DFT results

DFT-PBE predicts that TiS (101̄0) [P6₃/mmc] (11.3 Å slab) has an electronic density of states near the Fermi level (within about 0.2 eV) of 0.895 states/eV per atom. WC gives ZnMn [Pm3̄m] (remark: not the ground state) a magnetic moment per atom of 1.42 μB per atom. DFT-PBEsol gives the (11-20) surface of wurtzite SiGe [P63mc] (3.9 Å film, hydrogen-capped) an EA of 2.61 eV. PBE0@PBE predicts that the (110) surface of HfZrO4 [I41/a] (3.6 Å film) has an E_vac − E_VBM of 7.64 eV. DFT (LDA) predicts that a lithium-on-copper substitution in Al₆CuIrMo [Cm] (1/4 substitution) has a unit-cell edge length a of 5.666 Å, a lattice constant b of 5.662 Å, a lattice parameter c of 9.740 Å, a mean dopant-site bond length (CN = 8) of 2.583 Å and a volumetric strain based on volume per atom of 0.859 %. WC gives HfSiO₄ (100) [P4̄2₁m] (6.7 Å slab) a computed band gap of 3.56 eV. Measurements on bulk HfSiO4 (amorphous) find a band gap of 6.0 eV. DFT (LDA) predicts that GeSe₂ (110) [I4̄2d] (10.7 Å slab) has a computed band gap of 1.34 eV. Experiment gives bulk GeSe2 (P21/c) a band gap of 2.74 eV (at an unstated temperature). DFT (LDA) gives NiTiSi₄ [R3̄m] an electronic density of states near the Fermi level (within about 0.2 eV) of 0.325 states/eV per atom.